[PBE] Sn6As3I2Cl [C2/m], at 1 GPa: density of states within about 0.4 eV of the Fermi level = 0.149 states/eV per atom
[PBE] BST50 [Amm2] (remark: doubtful): hole mass (harmonic mean over directions) = 1.188 m_e
[r²SCAN] CsHgBr3 [P63/mmc] (remark: doubtful: it includes the strain energy of another functional's geometry): energy relative to the Pm-3m structure = -1.35 meV/atom
[optB88-vdW] Ti3AuC (titanium gold carbide) [Pm-3m]: Poisson's ratio (Hill average) = 0.252, longitudinal speed of sound in a polycrystal = 6.248 km/s, transverse speed of sound in a polycrystal = 3.600 km/s, elastic Debye temperature = 487.4 K
[PBEsol] indium(III) nitride: lowest optical phonon at the zone centre (negative if imaginary) = 83.60 cm⁻¹
[PET-OMat-S (machine-learned potential)] CoPtPdNi [P4mm]: formation energy = -0.04 eV per atom
[MACE-MPA-0 (machine-learned potential)] Ge4S7Se [R3m] (remark: without LO-TO splitting): highest zone-center phonon frequency = 330 cm⁻¹
[optB88-vdW] GeSSe [P3m1], on the lattice of SnSSe (remark: without LO-TO splitting): highest zone-center phonon frequency = 283 cm⁻¹
[PBE] GeSi2N4 [I-42d] (remark: doubtful): formation energy = -0.59 eV per atom
[WC] Ni2Ag3Cu2Ga [Pmmm], at 12 GPa: density of states at the Fermi level = 0.276 states/eV per atom
[r²SCAN] ZrTi5N6 (zirconium titanium nitride) [C2/m], -2% biaxial strain in the (001) plane: longest distance from N to its first shell of neighbours = 2.192 Å, strain normal to the (001) plane = 1.441 %
[PBE] wurtzite zinc sulphide, started as wurtzite: volume = 20.2 Å³ per atom [measured: volume = 19.81 Å³/atom (diffraction)]